samarium dioxycarbonate (Sm2O2(CO3)) [#60], (100) slab by r2SCAN (remark: 4f levels left out) -> VBM depth below vacuum 7.32 eV
SnCs2Se2S [#12] by HSE06 -> calculated E_g (direct) 3.00 eV, calculated energy gap including spin-orbit interaction 2.99 eV
CdSrLi2As2 [#164] by r2SCAN+rVV10 -> ΔE_f -0.87 eV atom⁻¹
Pt2PdLa2Ba [#63] by r2SCAN+rVV10 -> surface energy for the energetically favored orientation and termination 0.37 J m-2, work function of the most stable termination of the lowest-energy surface 1.94 eV
Sc5CdLu5SiO18 [#7] by r2SCAN -> volume 12.6 Å^3/atom
cubic boron arsenide by r2SCAN -> D_calc 5.20 g/cm³, ΔE vs. competing phases 19 meV/atom, cohesive energy (E_coh) 4.63 eV atom⁻¹ [lab value: density = 5.22 g/cm³]
Ga7Pd16Hf6 [#225] by r2SCAN -> magnetic moment 0.00 Bohr magnetons per atom
ordered Mg0.5Cd0.5SiP2 [#7] by HSE06 -> calculated bandgap 2.46 eV
ZrLu2CaTe6 [#12] by r2SCAN+rVV10 -> compression modulus 32 GPa
MoTaKO6 [#9] by HSE06 -> calculated bandgap 4.12 eV
sodium ozonide (NaO3) [#54] by r2SCAN+rVV10 -> volume 12.5 Å^3/atom [lab value: NaO3 (Imm2): volume = 13.33 Å³/atom (diffraction)]
CoNiZnGa5 [Pmn21], (111) surface by r2SCAN (remark: on the CoGa2 side of (111), next to Co) -> r²SCAN barrier height ΔE‡ for dissociating adsorbed H2 0.08 eV, transition-state energy E_TS for dissociative adsorption of H2 (r²SCAN) -0.81 eV, r2SCAN energy of H2 fragments coadsorbed on neighboring sites -0.84 eV
AlNi2NaO6 [#9] by r2SCAN+U+rVV10 -> calculated bandgap 2.16 eV
KLa2AlSe5 [I4/mcm] by r2SCANh -> calculated bandgap 1.63 eV
MnCrHfO7 [P-3] by r2SCAN -> ΔE_f -2.40 eV atom⁻¹
Sn2Zn3Ni2 [#194], (0001) slab, NSP calculation by r2SCAN -> surface formation energy 0.82 J m-2